First-principles data

Task: estimate the DFT (LDA) result for Fe3Ge8Mn (C222) (+2% strain applied along the [010] axis).
Answer: density of states within about 0.4 eV of the Fermi energy 0.585 states/eV per atom, spin polarization near the Fermi level -18.86 %, largest atomic spin magnetic moment 1.177 μB, strain energy per atom 4.163 meV atom⁻¹ and uniaxial stress (tension positive) 4.965 GPa

Q: What does DFT-PBEsol give for B12Gd (Fm-3m)?
A: The density of states within about 0.4 eV of the Fermi energy is 0.087 states/eV per atom, the spin polarization near the Fermi level is -18.04 % and the largest atomic spin magnetic moment is 6.716 μB.

Q: What does DFT-PBE give for V8N5 (Cmmm) (on the lattice of Nb8N5)?
A: The density of states within about 0.4 eV of the Fermi energy is 0.947 states/eV per atom.

Q: What does DFT-PBE give for C2Ge2HfSi3 (P3m1)?
A: The density of states within about 0.4 eV of the Fermi energy is 0.261 states/eV per atom.

Task: estimate the optB86b-vdW result for Mn6ScSn6 (P6/mmm) (spin-restricted) (remark: doubtful).
Answer: density of states within about 0.4 eV of the Fermi energy 1.645 states/eV per atom

Task: estimate the DFT-PBEsol result for O10Ti5V (Amm2) ((001) in-plane biaxial strain of +3%, no out-of-plane cell relaxation).
Answer: density of states within about 0.4 eV of the Fermi energy 0.652 states/eV per atom, spin polarization near the Fermi level 65.55 %, largest atomic spin magnetic moment 1.645 μB and mean biaxial stress (tension positive) 10.84 GPa

Q: What does DFT-PBEsol give for CHf2P5Zr4 (P3m1)?
A: The density of states within about 0.4 eV of the Fermi energy is 0.375 states/eV per atom.

Task: estimate the DFT-PBEsol result for Cr3O8Te (Pm).
Answer: density of states within about 0.4 eV of the Fermi energy 0.325 states/eV per atom, spin polarization near the Fermi level 93.66 % and largest atomic spin magnetic moment 2.268 μB

Task: estimate the DFT-r2SCAN result for La3O9Sc2Ti (Cmmm).
Answer: density of states within about 0.4 eV of the Fermi energy 0.402 states/eV per atom, spin polarization near the Fermi level 34.52 % and largest atomic spin magnetic moment 0.527 μB

Q: What does RPBE give for N3NbTaV (P-6m2) (ordered, space group P-6m2, 0% unlike pairs)?
A: The density of states within about 0.4 eV of the Fermi energy is 0.159 states/eV per atom.

Q: What does revPBE give for GaTa (Pmmn) (in the TiTa lattice)?
A: The density of states within about 0.4 eV of the Fermi energy is 0.675 states/eV per atom.

Q: What does DFT-PBE give for HfN6Ti2W3 (P3m1) ((0001) biaxial strain, ε = +2%)?
A: The density of states within about 0.4 eV of the Fermi energy is 0.406 states/eV per atom.

Q: What does DFT-PBEsol give for W2C (Pbcn)?
A: The density of states within about 0.4 eV of the Fermi energy is 0.471 states/eV per atom.

Task: estimate the r2SCAN+rVV10 result for Mo2ReS8Ti (Imm2).
Answer: density of states within about 0.4 eV of the Fermi energy 0.165 states/eV per atom

Q: What does DFT-PBEsol give for Th5Bi3 (P63/mcm)?
A: The density of states within about 0.4 eV of the Fermi energy is 1.216 states/eV per atom.

Task: estimate the DFT-PBE result for CrMo5N8W2 (Pm) (-3% strain along [010], no Poisson relaxation).
Answer: density of states within about 0.4 eV of the Fermi energy 0.415 states/eV per atom

Q: What does WC give for CrHfN2 (P-6) (in the HfMoN2 lattice) (remark: doubtful)?
A: The density of states within about 0.4 eV of the Fermi energy is 0.512 states/eV per atom.

Task: estimate the PBE+D3(BJ) result for B7InP8 (Pmm2).
Answer: density of states within about 0.4 eV of the Fermi energy 0.087 states/eV per atom

Task: estimate the PBE+D3(BJ) result for TaWMo2Se8 (Cm) (+2.25% uniaxial strain along [010]) (remark: doubtful).
Answer: density of states within about 0.4 eV of the Fermi energy 0.270 states/eV per atom

Q: What does DFT-PBE give for ReMoO6 (P21/m)?
A: The density of states within about 0.4 eV of the Fermi energy is 0.174 states/eV per atom.

Task: estimate the PBE+D3 result for AsP2 (P21/m).
Answer: density of states within about 0.4 eV of the Fermi energy 0.329 states/eV per atom

Task: estimate the rSCAN result for C7Si4Sn5 (P3m1).
Answer: density of states within about 0.4 eV of the Fermi energy 0.238 states/eV per atom

Task: estimate the DFT-PBEsol result for Cr5N6Ta (P-6m2) ((0001) biaxial strain, ε = +1.5%).
Answer: density of states within about 0.4 eV of the Fermi energy 0.698 states/eV per atom

Task: estimate the DFT-PBE result for Fe3P (I-4).
Answer: density of states within about 0.4 eV of the Fermi energy 0.914 states/eV per atom, spin polarization near the Fermi level -32.59 % and largest atomic spin magnetic moment 2.211 μB
When it is measured, the ordered moment is 1.25 μB (Fe3P type, for Fe, Fe(III) site, neutron diffraction).

Task: estimate the DFT-PBE result for N6NbTi5 (P-3m1).
Answer: density of states within about 0.4 eV of the Fermi energy 0.435 states/eV per atom

Q: What does DFT-PBE give for NbS8W3 (Pmm2) (+2.4% strain along [001], no Poisson relaxation)?
A: The density of states within about 0.4 eV of the Fermi energy is 0.223 states/eV per atom.

Task: estimate the DFT-PBE result for C4Ge4Si7Ta (P3m1).
Answer: density of states within about 0.4 eV of the Fermi energy 0.277 states/eV per atom

Task: estimate the PBE+rVV10L result for MoSe8TaW2 (P3m1) (at 4 GPa).
Answer: density of states within about 0.4 eV of the Fermi energy 0.206 states/eV per atom

Task: estimate the DFT-r2SCAN result for Hf2N6NbTi3 (C2/m) ((001) biaxial strain, ε = -2%).
Answer: density of states within about 0.4 eV of the Fermi energy 0.384 states/eV per atom, strain energy per atom 17.81 meV atom⁻¹ and mean biaxial stress (tension positive) -13.83 GPa

Q: What does DFT-PBEsol give for WNbS3Te (P-6m2) (remark: doubtful)?
A: The density of states within about 0.4 eV of the Fermi energy is 0.392 states/eV per atom.

Q: What does DFT-PBEsol give for Mn3SnN (R-3m)?
A: The density of states within about 0.4 eV of the Fermi energy is 0.682 states/eV per atom and the largest atomic spin magnetic moment is 2.692 μB.
Experimentally, Mn3SnN (Pm-3m) has an ordered moment of 2.5 μB (powder, for Mn, 250 K, neutron diffraction).

Task: estimate the DFT-PBE result for AgInY2Zn8 (Pmmm).
Answer: density of states within about 0.4 eV of the Fermi energy 0.448 states/eV per atom